First-principles data

crystal, space group, system, experiment, functional, result
Mn3B4, Immm, -, "ordered moment = 0.44 μB (powder, for Mn, Mn at 4(g) site, neutron diffraction)", r²SCAN-L, mean density of states in a window of roughly ±0.4 eV centred on E_F 0.441 states/eV per atom; spin polarization P close to the Fermi level 10.14 %; largest on-site spin moment 2.209 Bohr magnetons
Ta3P5, Cmcm, -, -, vdW-DF-cx, mean density of states in a window of roughly ±0.4 eV centred on E_F 0.539 states/eV per atom
CoZn3N, P4/mmm, -, -, DFT-PBEsol, mean density of states in a window of roughly ±0.4 eV centred on E_F 0.426 states/eV per atom; spin polarization P close to the Fermi level -8.44 %; largest on-site spin moment 0.580 Bohr magnetons
HfMgAs2, C2/m, -, -, LDA (VWN), mean density of states in a window of roughly ±0.4 eV centred on E_F 0.209 states/eV per atom
Cd4Sr4SiGe3, I4mm, -, -, hybrid DFT (HSE06), mean density of states in a window of roughly ±0.4 eV centred on E_F 0.171 states/eV per atom
Ta2Pt, P4/nmm, -, -, hybrid DFT (HSE06), mean density of states in a window of roughly ±0.4 eV centred on E_F 0.616 states/eV per atom; highest phonon frequency at q = 0 for the cell used in the calculation 189.9 cm^-1
α-Co, P6_3/mmc, -, "ordered moment = 1.71 μB (powder, for Co)", DFT-PBEsol, mean density of states in a window of roughly ±0.4 eV centred on E_F 0.997 states/eV per atom; spin polarization P close to the Fermi level -43.14 %; largest on-site spin moment 1.619 Bohr magnetons
Ga2AuPt3Mg4, C2, -, -, optB88-vdW, mean density of states in a window of roughly ±0.4 eV centred on E_F 0.316 states/eV per atom
WC-type VN, -, -, "VN (NaCl type, Fm-3m): shear modulus = 142 GPa, Young's modulus = 357 GPa", DFT (r2SCAN), mean density of states in a window of roughly ±0.4 eV centred on E_F 0.197 states/eV per atom; VRH shear modulus G 277.2 GPa; E_VRH 660.3 GPa; single-crystal elastic constant C11 667.5 GPa; single-crystal elastic constant C12 199.8 GPa; single-crystal elastic constant C13 134.2 GPa
Co4Pd, C2/m, -, -, DFT (r2SCAN), mean density of states in a window of roughly ±0.4 eV centred on E_F 0.807 states/eV per atom; spin polarization P close to the Fermi level -67.29 %; largest on-site spin moment 2.061 Bohr magnetons
Nb2FeBa3O9, P-3m1, -, -, DFT-PBEsol, mean density of states in a window of roughly ±0.4 eV centred on E_F 0.179 states/eV per atom; spin polarization P close to the Fermi level -98.94 %; VRH shear modulus G 80.73 GPa; E_VRH 206.5 GPa; single-crystal elastic constant C11 268.8 GPa; single-crystal elastic constant C12 101.8 GPa
NiCoLa2Ca, Pm, -, -, DFT-PBEsol, mean density of states in a window of roughly ±0.4 eV centred on E_F 0.929 states/eV per atom; highest phonon frequency at q = 0 for the cell used in the calculation 170.2 cm^-1; mixing enthalpy with respect to Cmmm CaLa2Ni2 and Cmmm CaLa2Co2 2.949 meV per atom
MoW4NbC6, P-6m2, -, -, DFT-PBEsol, mean density of states in a window of roughly ±0.4 eV centred on E_F 0.273 states/eV per atom; VRH shear modulus G 253.7 GPa; E_VRH 622.4 GPa; single-crystal elastic constant C11 665.8 GPa; single-crystal elastic constant C12 237.3 GPa; single-crystal elastic constant C13 175.6 GPa
V4Se5S3, Cm, -, -, PBEsol+SOC, mean density of states in a window of roughly ±0.4 eV centred on E_F 0.620 states/eV per atom; largest on-site spin moment 0.909 Bohr magnetons; maximum absolute local orbital moment 0.010 Bohr magnetons
ZnHf2N, C2/m, -, -, hybrid DFT (HSE06), mean density of states in a window of roughly ±0.4 eV centred on E_F 0.296 states/eV per atom
IrLa2Ca2, P4/mmm, -, -, hybrid DFT (HSE06), mean density of states in a window of roughly ±0.4 eV centred on E_F 0.737 states/eV per atom; highest phonon frequency at q = 0 for the cell used in the calculation 218.2 cm^-1
BiInCdMg, Pmmm, -, -, DFT (LDA), mean density of states in a window of roughly ±0.4 eV centred on E_F 0.389 states/eV per atom; highest phonon frequency at q = 0 for the cell used in the calculation 196.5 cm^-1
PtSnHf2Se8, P2/m, "uniaxially strained by +2.4% along [100], zero transverse strain", -, vdW-DF-cx, mean density of states in a window of roughly ±0.4 eV centred on E_F 0.270 states/eV per atom
Zr5MoN6, P-3m1, -, -, DFT (r2SCAN), mean density of states in a window of roughly ±0.4 eV centred on E_F 0.431 states/eV per atom
Mo10TiTa, P-1, -, -, rev-vdW-DF2, mean density of states in a window of roughly ±0.4 eV centred on E_F 0.562 states/eV per atom
Hg4Cd3ZnMg4, P-43m, -, -, HSEsol, mean density of states in a window of roughly ±0.4 eV centred on E_F 0.326 states/eV per atom
Rb2AuBr3Cl, Amm2, -, -, HISS, mean density of states in a window of roughly ±0.4 eV centred on E_F 0.322 states/eV per atom
Cu4SiGeTe6, Cm, -, -, SCAN, mean density of states in a window of roughly ±0.4 eV centred on E_F 0.203 states/eV per atom
Sc2ZrPd3, Immm, -, -, DFT (LDA), mean density of states in a window of roughly ±0.4 eV centred on E_F 0.644 states/eV per atom
PtIr2Cr3Zr6, Cmmm, -, -, DFT-PBEsol, mean density of states in a window of roughly ±0.4 eV centred on E_F 0.804 states/eV per atom; spin polarization P close to the Fermi level -31.72 %; largest on-site spin moment 0.966 Bohr magnetons
IrRu3Sc4, Im-3m, -, -, LDA (VWN), mean density of states in a window of roughly ±0.4 eV centred on E_F 0.768 states/eV per atom
SnGe5P6, Cm, external pressure of 1.5 GPa, -, LDA+SOC, mean density of states in a window of roughly ±0.4 eV centred on E_F 0.098 states/eV per atom
Ga2Zn6Ca3Sr, R3m, -, -, DFT (r2SCAN), mean density of states in a window of roughly ±0.4 eV centred on E_F 0.458 states/eV per atom
Pd2MgO3, C2/m, lattice fixed to that of MgNi2O3, -, optPBE-vdW, mean density of states in a window of roughly ±0.4 eV centred on E_F 0.410 states/eV per atom
Pd3Pt3Ag2, C2/m, -, -, DFT-PBEsol, mean density of states in a window of roughly ±0.4 eV centred on E_F 0.990 states/eV per atom; VRH shear modulus G 68.06 GPa; E_VRH 184.4 GPa; highest phonon frequency at q = 0 for the cell used in the calculation 228.8 cm^-1; ν_VRH 0.354; longitudinal sound speed in the polycrystalline material 4.431 km/s
LaZnHfAs3, P21/m, -, -, DFT-PBEsol, mean density of states in a window of roughly ±0.4 eV centred on E_F 0.153 states/eV per atom; VRH shear modulus G 43.55 GPa; E_VRH 108.8 GPa; ν_VRH 0.249; longitudinal sound speed in the polycrystalline material 4.132 km/s; polycrystalline transverse sound velocity 2.388 km/s
Pt2ScCa, Amm2, -, -, DFT (r2SCAN), mean density of states in a window of roughly ±0.4 eV centred on E_F 0.481 states/eV per atom; highest phonon frequency at q = 0 for the cell used in the calculation 236.2 cm^-1